Computed values

orthorhombic strontium metaborate (Pbcn) was studied in DFT-HSE06, where its computed band gap equals 6.83 eV.
triclinic Zr3Y4O12 (P-1) was studied in DFT-r2SCAN, where its volume equals 13.3 Å³ per atom.
Within DFT-r2SCAN, hexagonal Ir3FeY2 (P6_3/mmc) is found to have a net moment of 0.00 μB per atom.
triclinic Tl3SiTe3 (P-1) was studied in G0W0@r²SCAN (with r²SCAN's spin-orbit coupling added), where its computed least direct gap by G0W0 with spin-orbit coupling equals 1.53 eV and its computed excess of the least direct gap over the band gap by G0W0 with spin-orbit coupling equals 0.02 eV.
Within DFT-r2SCAN, LaAuO2 (P63/mmc) is found to have a bulk modulus of 106 GPa.
Within PBEsol+DMFT at 600 K with a fixed double counting, paramagnetic, monoclinic Co2GeSi (P2_1) is found to have a paramagnet's gap by DMFT of 0.0 eV, a mass enhancement by DMFT of 1.36, an electronic heat capacity coefficient γ by DMFT, per formula unit of 2.6 mJ/(mol K²), an instantaneous local moment by DMFT of 1.34 μB and a lasting local moment by DMFT of 0.10 μB.
Within r²SCAN+U, hexagonal rubidium hexafluoromanganate(IV) is found to have a bulk modulus of 26 GPa.
orthorhombic Ag2SiTe3 (Imm2) was studied in r²SCAN+rVV10, where its bulk modulus equals 47 GPa.
Within DFT-r2SCAN, normal spinel cobalt gallate is found to have a computed band gap of 1.73 eV. As measured, it has a band gap of 3.55 eV (spinel).
Within DFT-r2SCAN, rhombohedral Be2BO3F (R32) is found to have a density of 2.24 g/cm³ and a cohesive energy of 6.32 eV/atom.
Within DFT-r2SCAN, the (211) surface of tetragonal MnLi2SiS4 (I-4) is found to have a surface energy of 0.63 J/m².
monoclinic tin(II) monofluorophosphate (P2_1/c) was studied in G0W0@r²SCAN (with r²SCAN's spin-orbit coupling added), where its computed least direct gap by G0W0 with spin-orbit coupling equals 6.05 eV and its computed excess of the least direct gap over the band gap by G0W0 with spin-orbit coupling equals 0.00 eV.
Within DFT-r2SCAN, tetragonal Co2Fe (P4/mmm) is found to have a magnetisation μ0M in r2SCAN of 2.29 T, a self-consistent anisotropy field in r2SCAN of -0.7 T, a self-consistent bound on the energy product in r2SCAN of 0 kJ/m³ and a self-consistent magnetic hardness κ in r2SCAN of 0.00.
rhombohedral Re2NiSr4O12 (R-3m) was studied in DFT-HSE06, where its computed band gap equals 3.07 eV.
fluorite protactinium dioxide was studied in DFT-r2SCAN, where its volume equals 13.4 Å³ per atom. Experimentally, it has a volume of 13.90 Å³/atom (diffraction).
Within DFT-r2SCAN, orthorhombic PtErSi (Pnma) (remark: 4f moments left out) is found to have a net moment of 0.00 μB per atom.
Within anisotropic Eliashberg theory in r²SCAN, tetragonal MoTaN (P4/nmm) is found to have a superconducting temperature by anisotropic Eliashberg theory in r2SCAN of 5.7 K.
Zn2SnSiP4 (I-4) was studied in DFT-HSE06, where its computed band gap equals 1.95 eV.
Within DFT-r2SCAN, ScAl3N4 (Amm2) is found to have a density of 3.31 g/cm³, an energy above competing phases of 201 meV/atom and a cohesive energy of 5.81 eV/atom.
Within the RPA on formation and cohesion (on r²SCAN's orbitals), cubic CoFe7 (Im-3m) is found to have a cohesive energy by the RPA of 4.28 eV per atom.
Within r²SCAN+rVV10, MgGa2GeN4 (Pmn21) is found to have a net moment of 0.00 μB per atom.
orthorhombic ruthenium arsenide (Pnma) was studied in DFT-r2SCAN, where its volume equals 15.2 Å³ per atom.
orthorhombic ThSrBa2Te7 (Imm2) was studied in DFT-HSE06, where its energy of formation equals -1.49 eV per atom.
CuNiGe2O6 (P-1) (double counting: following, bands: r2scan, kelvin: 600) was studied in r²SCAN+DMFT at 600 K, where its magnetic ions' share of the states at the poorer edge of the gap by DMFT, taken as 0 if there is no gap or a wide band sets it equals 7 %.
The (321) surface of β-AuTi3 (Pm-3n) was studied in DFT-PBEsol, where its surface energy equals 2.39 J/m².
monoclinic BiNaO2 (C2/c) was studied in AFQMC on cohesion (with the RPA's size correction), where its cohesive energy by AFQMC equals 3.76 eV per atom and its share of the cohesive energy that comes from correlation equals 57.9 %.
The (10-11) surface of hexagonal Fe2AcH6 (P6/mmm) was studied in DFT-r2SCAN, where its surface energy equals 0.80 J/m².
orthorhombic MoVSc (Imma) was studied in DFT-r2SCAN, where its largest atomic moment equals 1.55 μB, its magnetisation equals 0.00 T, its size of the spin polarisation at Fermi level equals 0.00 % and its lead of parallel spins over the best other order equals -19 meV per magnetic atom.
Ca2PtSi2 (Immm) (double counting: fixed, bands: r2scan, kelvin: 600) was studied in r²SCAN+DMFT at 600 K with a fixed double counting, where its magnetic ions' share of the states at the poorer edge of the gap by DMFT, taken as 0 if there is no gap or a wide band sets it equals 0.00 %.
chalcopyrite ZnSnP2 (I-42d) was studied in DFT-HSE06, where its computed band gap equals 1.73 eV. Measurements on it find a band gap of 1.66 eV.
The (011) surface of orthorhombic Zn4Pd4La3 (Immm) was studied in DFT-r2SCAN, where its surface energy equals 1.00 J/m².
Within DFT-r2SCAN, Cu3Au-type InZr3 is found to have a bulk modulus of 100 GPa.